As measured, GeSe (orthorhombic layered, Pnma) has an ionisation energy of 5.48 eV (XPS). Calculations on a sheet of orthorhombic germanium selenide (4-layer-thick film) with HSE06@PBE yield an E_vac − E_VBM of 4.8 eV.